- Ba<sub>5</sub>V<sub>4</sub>O<sub>15</sub> (barium vanadium oxide) (space group P-3m1): PET-MAD-S 1.6+D3(BJ) (machine-learned potential) (remark: without LO-TO splitting) highest phonon wavenumber at q = 0 (without LO–TO splitting) 882 cm-1
- MgHfIrRh (space group F-43m): BEEF-vdW E<sub>f</sub> -0.86 eV/atom
- SnCl2 (space group C2/m): r2SCAN+rVV10 lattice parameter a 12.28 Å, lattice constant b 4.167 Å, c-axis length 9.516 Å, density ρ 3.882 g/cm3, mean nearest-neighbour distance 2.735 Å, conventional unit cell angle β 91.65 ° [measured: SnCl2 (phase not stated): density = 3.95 g/cm³ (orthorhombic)]
- Ti-Ir-Pd compound Ti<sub>4</sub>IrPd (space group P4/mmm): HSE06 (remark: without LO-TO splitting) highest phonon wavenumber at q = 0 (without LO–TO splitting) 354 cm-1
- CsPSSe<sub>2</sub> (space group Immm), -1.6% axial strain in the [100] direction: HSE06 distance from sulfur to the furthest atom in its first coordination sphere 2.142 Å, ⟨ε<sub>⊥</sub>⟩ 0.205 %
- Hf<sub>3</sub>ScTi<sub>4</sub>As<sub>4</sub> (hafnium scandium titanium arsenide) (space group I4mm), with the lattice vectors of Hf<sub>3</sub>ScTi<sub>4</sub>P<sub>4</sub>: PBEsol (remark: without LO-TO splitting) highest phonon wavenumber at q = 0 (without LO–TO splitting) 399 cm-1
- MgZnO<sub>2</sub> (magnesium zinc oxide) (space group R-3m), under uniaxial strain of +1.6% in the [0001] direction, other dimensions fixed: MACE-MPA-0 (machine-learned potential) energy difference ΔE with respect to the unstrained lattice 2.359 meV per atom, uniaxial tensile stress (negative in compression) 4.714 GPa
- LiSr<sub>2</sub>AgO<sub>4</sub> (lithium strontium silver oxide) (space group P4/mmm), +1.5% axial strain in the [001] direction: rVV10 cell volume per atom 14.4 Å³/atom
- Ga<sub>2</sub>O<sub>3</sub> (gallium oxide) (space group R3m): PET-OMAD-S (machine-learned potential) relative total energy (C2/m phase taken as zero) 69.94 meV per atom
- IBrCl2 (space group P-1): HSE06+D3 (remark: without LO-TO splitting) highest phonon wavenumber at q = 0 (without LO–TO splitting) 325 cm-1
- Nb-Co-Ir compound Nb<sub>4</sub>Co<sub>3</sub>Ir (space group I4/mmm), -4.5% axial strain in the [110] direction: MGGAC mean density of states in a window of roughly ±0.2 eV centred on E<sub>F</sub> 0.953 states/eV per atom
- MgPb<sub>2</sub>S<sub>2</sub>Se (space group I4/mmm): r²SCAN m<sub>h</sub>* (harmonic average over directions) 0.417 mₑ
- stannite SnMnCu<sub>2</sub>Se<sub>4</sub>, (001) in-plane biaxial strain of +2%, no out-of-plane cell relaxation: HSE06 magnetic moment 0.62 Bohr magnetons per atom
- L10 PtNi (space group P4/mmm): LDA magnetic moment 0.42 Bohr magnetons per atom [measured: Ni0.5Pt0.5 (alloy, Fm-3m): saturation moment per atom = 0.22 μB (average moment per atom)]
- InGa<sub>4</sub>P<sub>5</sub> (indium gallium phosphide) (space group R3m): HSE06 calculated lowest direct bandgap 2.010 eV
- L21 AlFe<sub>2</sub>Nb, (110) plane strained biaxially by +1%: PBEsol (remark: doubtful: the gap is so narrow that the bands may be crossed or inverted) calculated lowest direct bandgap 0.048 eV